Computed values

SCAN+rVV10 run on Ca₈CuNi₃ intermetallic [Pm] (remark: doubtful: it includes the strain energy of another functional's geometry) finished: ΔE_f = -0.09 eV/atom
WC run on Ag₂ZnSiSSe₃ [Cm] finished: ΔE_f = -0.35 eV/atom
DFT-PBEsol run on PbSn2HgTe4 [Imma], Imma order with 62% unlike pairs finished: ΔE_f = -0.23 eV/atom
DFT-PBEsol run on CrPd2Ag6 [C2/m] finished: ΔE_f = 0.06 eV/atom
MS2 run on titanium disulfide (TiS₂) [P4₂/mnm] (remark: doubtful: it includes the strain energy of another functional's geometry) finished: ΔE_f = -1.27 eV/atom; vs experiment: TiS2 (P-3m1): formation enthalpy -407 kJ/mol, or -1.406 eV/atom (powder, thermochemical tables of Kubaschewski et al.)
optPBE-vdW run on Ga₂Al₅As₄Bi₃ [R3m] finished: ΔE_f = -0.22 eV/atom
DFT-r2SCAN run on YIr2Ge2 [P4/nmm] finished: ΔE_f = -0.84 eV/atom
DFT-r2SCAN run on tungsten vanadium oxide WVO₄ [I4₁md] finished: ΔE_f = -2.38 eV/atom
SCAN+rVV10 run on cadmium mercury tin telluride Cd₂HgSnTe₄ [P1] (remark: doubtful: it includes the strain energy of another functional's geometry) finished: ΔE_f = -0.25 eV/atom
BEEF-vdW run on hydrogen iodide (HI) [Pnma] finished: ΔE_f = -0.12 eV/atom
WC run on CuIn₂PSe₂ [I4̄m2] (remark: doubtful: it includes the strain energy of another functional's geometry) finished: ΔE_f = -0.33 eV/atom
SCAN run on molybdenum diselenide (MoSe₂) [C2/m] (remark: doubtful: it includes the strain energy of another functional's geometry) finished: ΔE_f = -0.58 eV/atom; vs experiment: MoSe2 (P63/mmc): formation enthalpy -234.2 kJ/mol (powder, 298.15 K, fluorine-combustion calorimetry)